{"compound": "BaMn2SbAs", "space_group": "I4mm, No. 107", "method": "PBEsol+SOC", "remark": "not the ground state", "density of states within about 0.2 eV of the Fermi level [states/eV per atom]": 0.694, "largest spin moment on one atom [μB]": 2.135, "largest orbital moment on one atom, in size [μB]": 0.033}
{"compound": "B5Al3P5As3", "space_group": "P3m1, No. 156", "method": "DFT-LDA", "remark": "doubtful: it includes the strain energy of another functional's geometry", "formation energy [eV per atom]": -0.15}
{"compound": "Rh2NiIn4", "space_group": "I4/mmm, No. 139", "method": "HSE06 hybrid DFT", "lowest optical phonon at the zone centre (negative if imaginary) [cm⁻¹]": 41.82}
{"compound": "PbF2", "space_group": "Fm-3m", "method": "HSE06 hybrid DFT", "volume [Å³ per atom]": 17.6, "measured": "volume = 17.38 Å³/atom (diffraction)"}
{"compound": "Lu2BiTe", "space_group": "R-3m, No. 166", "method": "r2SCAN meta-GGA", "formation energy [eV per atom]": -1.12}
{"compound": "Ba3GeS4O", "space_group": "R3m, No. 160", "method": "HSE06 hybrid DFT", "remark": "without LO-TO splitting", "highest zone-center phonon [cm⁻¹]": 688}
{"compound": "NbAg4", "space_group": "I4/m", "system": "-3% biaxial strain in the (001) plane", "method": "DFT (PBEsol)", "volume [Å³ per atom]": 16.4}
{"compound": "Al4NP2As", "space_group": "Cm, No. 8", "method": "r2SCAN meta-GGA", "volume [Å³ per atom]": 18.0}
{"compound": "ordered Sn0.25Si0.25Ge0.5", "space_group": "P-4m2, No. 115", "method": "PBEsol on HSE06 bands+SOC", "remark": "doubtful", "hole mobility at 300 K (along c) [cm²/(V s)]": 2741}
{"compound": "SrPt2ZnAl", "space_group": "I-4m2, No. 119", "method": "HSE03", "bulk modulus [GPa]": 93}
{"compound": "Zn3In2O6", "space_group": "R3m", "system": "+1.5% biaxial strain in the (0001) plane", "method": "r²SCAN0", "volume [Å³ per atom]": 12.7}
{"compound": "Ra2AsI", "space_group": "R-3m, No. 166", "method": "DFT (PBEsol)", "remark": "doubtful", "static dielectric constant": 13.7}
{"compound": "NaZnSb", "space_group": "P63/mmc, No. 194", "method": "PET-MAD-S 1.6 (machine-learned potential)", "lowest optical phonon at the zone centre (negative if imaginary) [cm⁻¹]": -31.54}
{"compound": "WMoPtNi", "space_group": "Pmmm, No. 47", "method": "SCAN", "density of states within about 0.2 eV of the Fermi level [states/eV per atom]": 0.810, "mean Fermi velocity [10⁵ m/s]": 3.514}
{"compound": "Cu2CrAlO4", "space_group": "C2/m, No. 12", "method": "r2SCAN meta-GGA", "bulk modulus [GPa]": 180}
{"compound": "ScIrGa2", "space_group": "Cmcm, No. 63", "method": "HISS", "remark": "without LO-TO splitting", "highest zone-center phonon [cm⁻¹]": 236}
{"compound": "Al4GaN4As", "space_group": "Imm2, No. 44", "method": "DFT (PBEsol)", "volume [Å³ per atom]": 12.5}
{"compound": "Cu4S3O", "space_group": "I-42m, No. 121", "method": "r²SCAN+D4", "density of states within about 0.4 eV of the Fermi level [states/eV per atom]": 0.425, "energy of mixing from CuO and CuS in the P42/mmc structure [meV/atom]": 60.94}
{"compound": "CaMgSn", "space_group": "P4/nmm, No. 129", "method": "DFT (PBEsol)", "formation energy [eV per atom]": -0.57}
{"compound": "MgTiAuZn", "space_group": "F-43m, No. 216", "system": "keeping the MgZrAuZn lattice", "method": "PBEsol+SOC", "density of states within about 0.2 eV of the Fermi level [states/eV per atom]": 0.565, "mean Fermi velocity [10⁵ m/s]": 3.712}
{"compound": "MnZn5", "space_group": "Cmmm, No. 65", "method": "HSE06 hybrid DFT", "density of states within about 0.2 eV of the Fermi level [states/eV per atom]": 0.293, "spin polarisation near the Fermi level [%]": -6.15, "largest spin moment on one atom [μB]": 4.257}
{"compound": "Au", "space_group": "R-3m, No. 166", "method": "GAM", "volume [Å³ per atom]": 18.9, "measured": "Au (Fm-3m): volume = 16.88 Å³/atom (293 K, diffraction)"}
{"compound": "ordered Mo0.5W0.5Ge2", "space_group": "Cmmm, No. 65", "system": "at a pressure of 6 GPa", "method": "PET-OMat-S (machine-learned potential)", "lowest optical phonon at the zone centre (negative if imaginary) [cm⁻¹]": 126.2}
{"compound": "MnRh2Al3", "space_group": "P4/mmm, No. 123", "method": "HISS", "volume [Å³ per atom]": 13.7}
{"compound": "ZrSe2I2", "space_group": "C2/m, No. 12", "system": "-1% (001) biaxial strain", "method": "r²SCAN+D3(BJ)", "longest distance from Zr to its first shell of neighbours [Å]": 3.047, "strain normal to the (001) plane [%]": 0.496}
{"compound": "RbCd4P2As", "space_group": "R-3m, No. 166", "system": "+1.5% (0001) biaxial strain", "method": "r2SCAN meta-GGA", "energy relative to the unstrained cell [meV/atom]": 3.855, "mean in-plane stress, positive in tension [GPa]": 1.538}
{"compound": "HfTiPdCu", "space_group": "P4mm, No. 99", "method": "DFT (PBEsol)", "density of states within about 0.2 eV of the Fermi level [states/eV per atom]": 0.546, "mean Fermi velocity [10⁵ m/s]": 3.762, "shear modulus (Hill average) [GPa]": 66.20, "Young's modulus (Hill average) [GPa]": 173.4, "elastic constant C11 [GPa]": 201.7, "elastic constant C12 [GPa]": 125.2}
{"compound": "VWN2", "space_group": "Pmm2", "method": "SCAN+rVV10", "formation energy [eV per atom]": -0.86}
{"compound": "PdNi2Al", "space_group": "P4/mmm, No. 123", "system": "at a pressure of 7.5 GPa", "method": "DFT-LDA", "density of states within about 0.2 eV of the Fermi level [states/eV per atom]": 1.099, "mean Fermi velocity [10⁵ m/s]": 2.386, "largest spin moment on one atom [μB]": 0.000}
{"compound": "ilmenite-type MgGeO3", "space_group": "R-3", "system": "-3% biaxial strain in the (10-10) plane", "method": "MACE-MPA-0+D3(BJ) (machine-learned potential)", "lowest optical phonon at the zone centre (negative if imaginary) [cm⁻¹]": 196.6}
{"compound": "ordered AgIn0.5Ga0.5SeTe", "space_group": "C2, No. 5", "system": "+1% (001) biaxial strain", "method": "r²SCAN+rVV10", "volume [Å³ per atom]": 29.1}
{"compound": "chalcopyrite CuAlS2", "space_group": "I-42d, No. 122", "system": "+3% [001] uniaxial strain, lateral dimensions fixed", "method": "DFT (PBEsol)", "static dielectric constant": 9.0, "measured": "unstrained CuAlS2 (I-42d): static permittivity = 7"}